Calculated properties

DFT (PBE) gives Ge2Rh2Sr(101) (I4/mmm) (7.9 Å film) an average distance from each atom to its closest neighbor of 2.570 Å, a film thickness measured between the outermost atomic centers of 6.885 Å and a min. internuclear distance of 2.351 Å.

PW91 gives Si2TiZr(010) (Pmc21) (15.4 Å film) an E_vac − EF of 3.76 eV.

DFT (PBE) gives a Cu substitutional on Hg (CuHg) (site 2 of 2) in Hg2Li3Mg3 (P-6m2) (1 in 6) (remark: doubtful) a near-Fermi-level density of states (DOS, window half-width ≈ 0.4 eV) of 0.342 states/eV per atom.

r2SCAN+rVV10 gives the (010) surface of AgGaSeTe (Cm) (7.9 Å film) an electron affinity of 4.39 eV.

DFT (PBE) gives chalcopyrite AISe a unit-cell parameter a of 6.196 Å, a cell parameter along the c axis of 12.07 Å, a crystallographic density Dx of 5.454 g/cc, an average distance from each atom to its closest neighbor of 2.654 Å and an avg. distance from Se to its 4 NNs of 2.660 Å. In experiments on AgInSe2 (I-42d), a = 6.102, c = 11.69 Å (chalcopyrite, 298 K) and the density is 5.82 g/cm³ (chalcopyrite, 298 K).

DFT (PBE) predicts that MgO6Si2Zn (R3) has a Hill shear modulus of 94.48 GPa, a polycrystalline Young's modulus (Hill) of 242.0 GPa, a C11 of 410.5 GPa and a C12 of 142.3 GPa.

DFT (PBE) predicts that CaIrO3 (Cmcm) has an average volume per atom of 11.7 Å³ per atom. Experiment gives it a volume of 11.31 Å³/atom (293 K, diffraction).

HSE06@PBE gives silicon(IV) oxide(110) (I-4) (18.8 Å film) an E_vac − E_VBM of 9.50 eV. In experiments on SiO2 (amorphous), the ionisation energy is 9.4 eV.